First-principles data

Formula; Symmetry; Case; Method; Remark; Result; measured
RuWCN; P-6m2; at p = 6 GPa; r2SCAN; -; density of states within about 0.2 eV of the Fermi energy 0.626 states/eV per atom; -
In2AlN3; Immm; -; SevenNet-l3i5+D3(BJ) (machine-learned potential); -; "polycrystalline shear modulus in the Voigt-Reuss-Hill approximation 94.57 GPa; VRH Young's modulus 246.6 GPa"; -
alpha-CaF2; -; [001] axis strained by +1%, remaining dimensions unchanged; PBE+D3(BJ); without LO-TO splitting; maximum zone-center phonon frequency (no LO-TO splitting) 317 cm^-1; unstrained CaF2 (fluorite, Fm-3m): highest zone-centre phonon 323 cm⁻¹ (single crystal, 300 K, Raman spectroscopy)
CoAg; Pm-3m; -; PBEsol; -; net spin moment 0.80 Bohr magnetons per atom; -
ScGaO3; Cm; -; r2SCAN; -; V/N 11.2 Å^3/atom; -
MgHgS2; P-4m2; ε_biax = -1.2% in the (001) plane; PBEsol; -; (001) out-of-plane strain 1.889 %; -
MnCoTi2O6; R3; -; PBEsol; not the ground state; V/N 9.6 Å^3/atom; -
Ge3Si3N8; P-6; ε_biax = -0.8% in the (0001) plane; PET-OMat-S (machine-learned potential); -; "E(ε) − E(0) 2.164 meV atom⁻¹; mean in-plane stress σ∥ (positive = tensile) -3.692 GPa"; -
Hf4ZrTa5Si6; P3; ε_biax = +1.2% in the (0001) plane; PBEsol; -; "unit-cell parameter a 7.767 angstrom; unit-cell edge length c 5.292 angstrom; crystal density 11.28 g/cc; mean distance to the closest neighbouring atom 2.661 angstrom; distance from tantalum to the closest atom in its first coordination shell 2.641 angstrom; d_max from Ta to its first coordination shell 2.916 angstrom"; -
MgGa2Sb2; R-3m; -; WC; -; computed electronic band gap 0.00 eV; -
GeSiO4; Cmmm; -0.8% uniaxial strain along [100]; PET-OMAD-S (machine-learned potential); -; V/N 8.6 Å^3/atom; -
MgCdHg3S5; Imm2; -; PBEsol; -; V/N 24.6 Å^3/atom; -
InBiGaAlSb4; Aem2; -; PBEsol; -; V/N 33.6 Å^3/atom; -
Ru2Ni; P-62m; -; PET-OMat-S (machine-learned potential); -; "second-order elastic constant C44 104.1 GPa; Poisson's ratio (Voigt–Reuss–Hill average) 0.303; longitudinal acoustic velocity (polycrystalline average) 6.081 km s⁻¹; shear sound speed (polycrystalline) 3.232 km s⁻¹; Debye characteristic temperature from elastic data 458.7 K"; -
ScMn4AlO7; P63/mmc; -; PBE+U; -; heat of formation -2.59 eV/atom; -
Zn3Sb2; Pn-3m; at p = 1.5 GPa; r2SCAN; -; V/N 24.1 Å^3/atom; -
FeBr3; R-3; +2.4% biaxial (0001) strain at constant perpendicular cell length; rVV10; -; "mean distance to the closest neighbouring atom 2.576 angstrom; distance from iron to the closest atom in its first coordination shell 2.575 angstrom; d_max from Fe to its first coordination shell 2.586 angstrom"; -
HgS; P3121; -; LAK; -; density of states within about 0.2 eV of the Fermi energy 0.216 states/eV per atom; -
demicheleite-(Cl) (BiSCl); Pnma; ε_biax = +1.5% in the (001) plane; PBE+D3(BJ); -; "E(ε) − E(0) 1.176 meV atom⁻¹; mean in-plane stress σ∥ (positive = tensile) 0.515 GPa"; -
ZnSnPSb; I212121; at the lattice parameters of ZnSnPAs; PBEsol; -; "mean distance to the closest neighbouring atom 2.395 angstrom; mean distance between the antimony site and the 4 closest atoms 2.606 angstrom"; -
ScSbSe2Te; R3m; -; LDA; -; "mh* (harmonic average over directions) 0.679 m_0; polycrystalline shear modulus in the Voigt-Reuss-Hill approximation 23.55 GPa; VRH Young's modulus 58.98 GPa; second-order elastic constant C11 89.05 GPa; second-order elastic constant C12 29.71 GPa"; -
Au; Fm-3m; -; PBEsol; -; "crystal density 18.95 g/cc; mean distance to the closest neighbouring atom 2.901 angstrom; unit-cell parameter a 4.103 angstrom; mean distance between the gold site and the 12 closest atoms 2.901 angstrom"; density 19.302 g/cm³ (calculated from unit cell, X-ray), a = 4.079 Å (cubic, 300 K)
InGaNAs; R3m; ε_biax = +1.2% in the (0001) plane; PBE; -; "unit-cell parameter a 3.758 angstrom; unit-cell edge length c 19.65 angstrom; crystal density 5.670 g/cc; mean distance to the closest neighbouring atom 2.275 angstrom; distance from arsenic to the closest atom in its first coordination shell 2.519 angstrom; d_max from As to its first coordination shell 2.568 angstrom"; -
InGa4P4Sb; R3m; -; PBEsol; -; "unit-cell parameter a 4.002 angstrom; unit-cell edge length c 49.18 angstrom; crystal density 4.669 g/cc; mean distance to the closest neighbouring atom 2.398 angstrom; distance from indium to the closest atom in its first coordination shell 2.496 angstrom; d_max from In to its first coordination shell 2.541 angstrom"; -